Cs3O3Sb (P213, No. 198) / r2SCAN+rVV10 / volume 26.7 Å³ per atom; vs lab value: volume 27.24 Å³/atom (293 K, diffraction)
IrRhTi (Pnma, No. 62) / r²SCAN / density 13.20 g/cm³ / energy above competing phases 55 meV/atom / cohesive energy 6.52 eV/atom / states at Fermi level 0.65 per eV per atom
Ca2FeO6Ta (R3, No. 146), double counting: following, kelvin: 600 / PBEsol+DMFT at 600 K / magnetic ions' share of the states at the poorer edge of the gap by DMFT, taken as 0 if there is no gap or a wide band sets it 4 %
Pb3Zr5 (P63/mcm, No. 193) / r²SCAN / density 9.47 g/cm³ / energy above competing phases -15 meV/atom / cohesive energy 4.99 eV/atom / states at Fermi level 0.55 per eV per atom
Cl3Li2Na (Pnnm, No. 58) / r²SCAN / volume 22.3 Å³ per atom
As2Fe6Ge (P-62m, No. 189) / GGA-PBE / volume 12.6 Å³ per atom
K2LiP2Sc (Ibam, No. 72) / DD-r2SCANH / excess of the least direct gap over the band gap by DD-r2SCANH 0.02 eV
rock-salt hafnium monocarbide, NM calculation / r²SCAN / density 12.66 g/cm³ / cohesive energy 8.07 eV/atom / states at Fermi level 0.115 per eV per atom; vs lab value: HfC (NaCl type, Fm-3m): density 12.67 g/cm³ (X-ray density), cohesive energy 8.225 eV per atom
V5Si3C (P63/mcm) / r²SCAN / magnetic moment 0.00 μB per atom
F4LiMo (P2/c, No. 13) / r2SCAN+U / density 4.24 g/cm³ / energy above competing phases 23 meV/atom
Cu9Fe10LiO20 (P2/m, No. 10) / r2SCAN+U / volume 11.4 Å³ per atom
AsGd4P2 (C2/c, No. 15) / r²SCAN / calculated band gap 0.00 eV